Simulation summary

formula; symmetry; theory; net moment [μB/atom]; observed
Fe3 Sn1; Fm-3m; RPBE; 1.55; Fe3 Sn1 (P63/mmc): saturation moment per atom 1.7 μB (single crystal, 2 K, SQUID magnetometry)